Calculated properties

crystal; symmetry; case; experiment; method; remark; result
Ti2Cu2GeSiSb2; P-4m2; with the lattice vectors of Zr2Cu2GeSiSb2; -; r²SCAN; -; "mean distance to the nearest neighbour 2.731 Å; mean distance from the Ti site to its 8 nearest neighbours 2.858 Å"
D019 MoCo3; P6_3/mmc; ε_[1-100] = -3%, uniaxial; -; SevenNet-0 (machine-learned potential); -; "energy relative to the unstrained cell 7.158 meV/atom; uniaxial stress, positive in tension -6.507 GPa"
MnAlPb; P4/nmm; -; -; TASK; -; "density of states within about 0.2 eV of the Fermi level 0.434 states/eV per atom; spin polarisation near the Fermi level -42.66 %; largest spin moment on one atom 3.492 μB"
Nb2ZrS4Te2; P-3m1; -; -; r²SCAN+rVV10; -; density of states within about 0.2 eV of the Fermi level 0.612 states/eV per atom
Fe4Ir2GaSn; P-4m2; -; -; r²SCAN; -; "elastic constant C13 181.2 GPa; elastic constant C33 207.2 GPa; elastic constant C44 111.3 GPa; largest spin moment on one atom 3.094 μB; Poisson's ratio (Hill average) 0.380; longitudinal speed of sound in a polycrystal 4.576 km/s"
Tl3BiTe4; I4/mmm; -; -; TM; doubtful: the average over energy may be far from the value at the Fermi level itself, and can even change the other way; density of states within about 0.2 eV of the Fermi level 0.509 states/eV per atom
CdSnAs2; Cm; -; -; GGA-PBEsol; doubtful: it relaxed to a cell whose proportions differ from the given one's by over 8%; volume 28.2 Å³/atom
Mg6MnAs2; P-62m; ordered P-62m structure with 42% unlike-atom pairs; -; r²SCAN; not the ground state; volume 20.4 Å³/atom
α-tin monoselenide; Pnma; [010]–[001] shear strain: +1.12%; unstrained SnSe (orthorhombic Pnma (layered, black-phosphorus-like)): hole mass 0.2 m_e (Shubnikov-de Haas oscillations); OFR2; -; hole mass (harmonic mean over directions) 0.318 m_e
Mn5Sn6; Immm; with the lattice vectors of Mn5Ga6; -; GGA-PBEsol; -; "mean distance to the nearest neighbour 2.503 Å; mean distance from the Sn site to its first shell of neighbours 2.665 Å"
WMoN2; R-3m; -; -; MACE-MPA-0 (machine-learned potential); -; volume 10.5 Å³/atom
Sc3As2Bi; P63/mmc; -; -; MACE-MPA-0 (machine-learned potential); -; formation energy -1.15 eV/atom
MnNiZn2; I4/mmm; at 3 GPa; -; OFR2; -; magnetic moment 0.92 μB/atom
BaSbO3; C2/m; ε_[001] = +0.75%, uniaxial; -; GGA-PBEsol; doubtful; electron effective mass 0.27 m_e
RbLiMoO4; P31c; -0.5% biaxial strain in the (0001) plane; -; MACE-MPA-0+D3(BJ) (machine-learned potential); -; volume 18.2 Å³/atom
inverse Heusler Fe2CoGe; -; -; -; MS-B86bl; -; "density of states within about 0.2 eV of the Fermi level 0.407 states/eV per atom; mean Fermi velocity 4.186 10⁵ m/s; spin polarisation near the Fermi level 42.84 %; largest spin moment on one atom 2.701 μB"
Co3Pd; Pmmn; -; -; HSE; -; "density of states within about 0.2 eV of the Fermi level 0.335 states/eV per atom; spin polarisation near the Fermi level -49.24 %; largest spin moment on one atom 2.182 μB"
Sc4RhCu2In; R-3m; -; -; r²SCAN; -; "lattice constant a 4.698 Å; lattice constant c 23.03 Å; density 5.937 g/cm³; mean distance to the nearest neighbour 2.772 Å; shortest distance from Rh to its first shell of neighbours 2.667 Å; longest distance from Rh to its first shell of neighbours 2.830 Å"
Zr6GaP2; P-62m; (0001) plane strained biaxially by +3%, remaining dimensions unchanged; -; LDA+SOC; -; "density of states within about 0.2 eV of the Fermi level 0.391 states/eV per atom; energy relative to the unstrained cell 33.70 meV/atom; mean in-plane stress, positive in tension 9.197 GPa"
C4H6Te4; P2_1/c; -; -; r²SCAN+D3(BJ); -; "density 4.425 g/cm³; mean distance to the nearest neighbour 1.417 Å; lattice constant a 3.481 Å; lattice constant b 13.58 Å; lattice constant c 9.034 Å; β of the conventional cell 97.15 °"
SrZnIn3; I4mm; -; -; HSEsol; -; theoretical band gap 0.00 eV
CoPdNi5; Imm2; -; -; OFR2; -; magnetic moment 0.78 μB/atom
MgZnO2; R-3m; -; MgZnO2 (alloy, P63mc): band gap 4.5 eV (film); GW (G₀W₀@PBE); -; theoretical smallest direct gap 4.935 eV
Ni5B2; Cmmm; spins alternating (100) planes; -; r²SCAN; -; magnetic moment 0.00 μB/atom